Computed values

With DFT (r2SCAN), we obtain for YMn₉Si₂ (I4₁/amd) a volume of 15.0 Å³/atom. With r2SCAN+rVV10, we obtain for Cs₃LaBi₂Se₆ (C2/m) a volume of 34.3 Å³/atom. Calculations on Sm(SO₄)(OH) (samarium hydroxide sulfate) (P2₁/c) with DFT (r2SCAN) yield a volume of 11.1 Å³/atom. Measurements on it find a volume of 11.08 Å³/atom (100 K, diffraction). Calculations on CaAcPTe (R3m) with r2SCAN+rVV10 yield a volume of 31.6 Å³/atom.